Computed values

SnSSe (space group I2₁2₁2₁, no. 24) by HSE06 => calculated band gap 2.17 eV; vs observed: SnSSe (alloy, P-3m1): band gap 1.59 eV (nanostructure, diffuse reflectance)